Computed values

(11-20) α-molybdenum diboride surface (P6/mmm, #191), film thickness 4.5 Å / PET-OMAD-S (machine-learned potential) / E_surf: 2.49 J m⁻²
Sc2ZrAl6 intermetallic (P6/mmm, #191), Ta at the Zr position, 1 of 6 replaced / MACE-MPA-0 (machine-learned potential) / substitutional energy: 1.42 eV
NbMo7 intermetallic (R-3m, #166), Zr at the Nb position, 1 of 4 replaced / hybrid DFT (HSE06) / substitutional energy: 0.46 eV
Mo4SSe2Te5 (Cm, #8), neutral Mo-site vacancy (site 3 of 4), supercell of 24 atoms / hybrid DFT (HSE06) / calculated energy separation between the highest filled and lowest empty states: 0.000 eV
Ag3In4Sn intermetallic (P3m1, #156), Pb at the Sn position, 1 of 4 replaced / DFT (PBEsol) / DOS near E_F (about ±0.4 eV): 0.366 states/eV per atom
4H-germanium (P63/mmc, #194), substitutional S dopant (site 1 of 2), 1 of 32 replaced / PET-MAD-S 1.6 (machine-learned potential) / substitutional energy: 1.31 eV
Ba4GeN8Si3 (P-4, #81) / hybrid DFT (HSE06) / E_onset (α = 10 μm⁻¹): 4.098 eV / reflectivity at 589 nm: 15.41 % / optical constant n at 589 nm: 2.292 / extinction coefficient at 589 nm: 0.000 / optical constant n at 193 nm: 2.695 / extinction coefficient at 193 nm: 0.960
potassium zinc arsenide (KZnAs) (P-6m2, #187), P at the As position, 1 of 12 replaced / hybrid DFT (HSE06) (remark: doubtful: it includes the strain energy of another functional's geometry) / substitutional energy: 0.15 eV
rubidium thallium iron oxide (Rb2TlFeO4) (I-4, #82) / hybrid DFT (HSE06) (remark: not the ground state) / enthalpy of formation: -1.33 eV per atom
(010) Cu2S3SeSiZn surface (Cm, #8), film thickness 14.8 Å / SCAN+rVV10 / valence band maximum below the vacuum level: 5.67 eV
TiSe2 (Fd-3m), (001) surface, 12.6 Å film / hybrid DFT (HSE06) / calculated E_g (direct): 0.237 eV; vs experimental value: TiSe2 (P-3c1): band gap = 0.15 eV (film, 1 layer, 10 K, ARPES)
MgScPtCu intermetallic (F-43m, #216) / GAM / DOS near E_F (about ±0.4 eV): 0.620 states/eV per atom